Simulation summary

Compound  Symmetry  Case  Theory  Result  experiment
LiBa2O2Br  I4/mmm  -  r²SCAN+rVV10  E_f -2.51 eV per atom  -
LaAuIn  P-62m, hexagonal  -  DFT-r2SCAN  crystal density 9.81 g/cm3; energy above the lowest-energy combination of other phases -44 meV/atom; energy of cohesion 4.12 eV per atom; total DOS at the Fermi energy 0.44 per eV per atom  -
KCoPt3O8  Cm  no spin  DFT-r2SCAN  crystal density 8.98 g/cm3; energy of cohesion 4.44 eV per atom  -
K2Pt3S4  Fmmm  -  DFT-r2SCAN  crystal density 6.09 g/cm3; energy above the lowest-energy combination of other phases 35 meV/atom; energy of cohesion 4.23 eV per atom  -
K4BaO3  I-4m2  -  DFT-HSE06  theoretical lowest direct bandgap 3.15 eV; crystal density 3.04 g/cm3; energy above the lowest-energy combination of other phases 65 meV/atom  -
D019 Ti3Sn  P63/mmc, hexagonal  -  DFT-PBE  average volume per atom 18.0 Å³ per atom  -
beta-LiAlH4  -  -  DFT-HSE06  theoretical energy band gap 5.08 eV  -
α-quartz-type BAsO4  -  -  DFT-PBE  average volume per atom 10.8 Å³ per atom  volume 10.25 Å³/atom (diffraction)
LiBO  Imma, orthorhombic  -  DFT-PBE  E_f -1.19 eV per atom  -
LuFeNi  Imma  -  DFT-r2SCAN  highest magnetic moment on any atom 2.65 μ_B; saturation magnetisation μ_0M_s 0.63 T; magnitude of the spin polarization at the Fermi level 28 %; min(E_non-FM) − EFM 24 meV per magnetic atom  -
K3TaSe4  I-43m  -  DFT-HSE06  theoretical lowest direct bandgap 2.82 eV  -
FeO2  Pbca  -  DFT-r2SCAN  E_f -1.22 eV per atom  -
RbTeF5  Cmcm, orthorhombic  -  DFT-HSE06  theoretical lowest direct bandgap 7.17 eV  -
LiHoS2  R-3m, rhombohedral  -  DFT-PBE  crystal density 4.84 g/cm3; energy above the lowest-energy combination of other phases -46 meV/atom  -
KMnOCl2  P4/mmm, tetragonal  -  r²SCAN+U+rVV10  E_f -1.76 eV per atom  -
cubic Cs2NaFeF6  Fm-3m  -  DFT-PBE  E_f -2.61 eV per atom  -